{"formula": "HfGe₃O₈", "sg": "No. 65", "xc": "r2SCAN meta-GGA", "density [g/cc]": 7.168, "mean nearest-neighbor separation [Å]": 1.911, "cell parameter a [Å]": 6.328, "length of lattice vector b [Å]": 6.452, "c [Å]": 5.950, "avg. NN distance at the Ge site (6 neighbors) [Å]": 1.912}
{"formula": "orthorhombic perovskite potassium niobate", "xc": "DFT (PBEsol)", "density [g/cc]": 4.661, "cell parameter a [Å]": 3.963, "length of lattice vector b [Å]": 5.681, "c [Å]": 5.697, "experiment": "density 4.64 g/cm³ (298 K), a = 4.007 Å (perovskite, on the paper's own axes)"}
{"formula": "PbSiCSn", "sg": "No. 160", "xc": "rev-vdW-DF2", "density [g/cc]": 7.385, "mean nearest-neighbor separation [Å]": 2.397, "cell parameter a [Å]": 3.314, "c [Å]": 51.92, "average first-shell bond length around the Pb site [Å]": 3.199}
{"formula": "TaNbP₂ (tantalum niobium phosphide)", "sg": "No. 44", "xc": "DFT (PBEsol)", "density [g/cc]": 9.002, "mean nearest-neighbor separation [Å]": 2.514}
{"formula": "intermetallic NiRh₄Al₅", "sg": "No. 83", "xc": "DFT (PBEsol)", "density [g/cc]": 7.796, "mean nearest-neighbor separation [Å]": 2.537, "cell parameter a [Å]": 6.605, "c [Å]": 2.954, "avg. NN distance at the Ni site (8 neighbors) [Å]": 2.514}
{"formula": "CaTl₂C₂ (calcium thallium carbide)", "sg": "No. 164", "xc": "rev-vdW-DF2", "density [g/cc]": 8.741, "mean nearest-neighbor separation [Å]": 2.430, "cell parameter a [Å]": 3.866, "c [Å]": 6.939, "avg. NN distance at the Ca site (6 neighbors) [Å]": 2.709}
{"formula": "NbC (niobium carbide)", "sg": "No. 194", "xc": "DFT (PBEsol)", "density [g/cc]": 7.512, "mean nearest-neighbor separation [Å]": 2.267, "cell parameter a [Å]": 3.116, "c [Å]": 5.516, "avg. NN distance at the C site (6 neighbors) [Å]": 2.267, "experiment": "NbC (face-centred cubic, Fm-3m): density 7.8 g/cm³"}
{"formula": "Ba₂CaMoO₆ (barium calcium molybdenum oxide)", "sg": "No. 87", "xc": "DFT (PBE)", "density [g/cc]": 5.576, "mean nearest-neighbor separation [Å]": 2.147, "cell parameter a [Å]": 5.955, "c [Å]": 8.510, "avg. NN distance at the Mo site (6 neighbors) [Å]": 1.940, "experiment": "a = 5.906, c = 8.388 Å (tetragonal tilted double perovskite (a0a0c-), 100 K, synchrotron X-ray powder diffraction)"}
{"formula": "YAl₃B₄N₈", "sg": "No. 25", "xc": "PBE+D3(BJ)", "density [g/cc]": 3.200, "mean nearest-neighbor separation [Å]": 1.600, "cell parameter a [Å]": 2.783, "length of lattice vector b [Å]": 5.229, "c [Å]": 11.59, "avg. NN distance at the Y site (3 neighbors) [Å]": 2.110}
{"formula": "NiS₃ (nickel sulfide)", "sg": "No. 47", "xc": "DFT (PBEsol)", "density [g/cc]": 4.646, "mean nearest-neighbor separation [Å]": 2.369, "cell parameter a [Å]": 3.400, "length of lattice vector b [Å]": 3.437, "c [Å]": 4.737, "avg. NN distance at the Ni site (6 neighbors) [Å]": 2.401}
{"formula": "Hf₃Si₃N₈", "sg": "No. 166", "xc": "DFT (PBEsol)", "density [g/cc]": 8.093, "mean nearest-neighbor separation [Å]": 1.889, "cell parameter a [Å]": 5.976, "c [Å]": 14.57, "average first-shell bond length around the Si site [Å]": 1.911}
{"formula": "LiAgGeO₃", "sg": "No. 25", "xc": "DFT (PBE)", "density [g/cc]": 4.647, "mean nearest-neighbor separation [Å]": 1.870, "cell parameter a [Å]": 3.083, "length of lattice vector b [Å]": 10.68, "c [Å]": 5.110, "avg. NN distance at the Ge site (3 neighbors) [Å]": 1.784}
{"formula": "WSSe", "sg": "P-6m2", "xc": "PBE+D3(BJ)", "remark": "doubtful", "density [g/cc]": 8.781}
{"formula": "L10 AuNi", "xc": "DFT (PBE)", "density [g/cc]": 14.77, "mean nearest-neighbor separation [Å]": 2.668, "cell parameter a [Å]": 2.907, "c [Å]": 3.402, "avg. NN distance at the Ni site (12 neighbors) [Å]": 2.748}
{"formula": "Ga₅InP₂As₄", "sg": "No. 146", "xc": "DFT (PBEsol)", "density [g/cc]": 5.050, "mean nearest-neighbor separation [Å]": 2.411, "cell parameter a [Å]": 6.904, "c [Å]": 19.72, "avg. NN distance at the In site (4 neighbors) [Å]": 2.572}
{"formula": "CrFePt₂P₂ (chromium iron platinum phosphide)", "sg": "No. 189", "xc": "DFT (PBE)", "density [g/cc]": 11.04, "mean nearest-neighbor separation [Å]": 2.325, "cell parameter a [Å]": 6.293, "c [Å]": 7.366, "avg. NN distance at the Pt site (12 neighbors) [Å]": 2.730}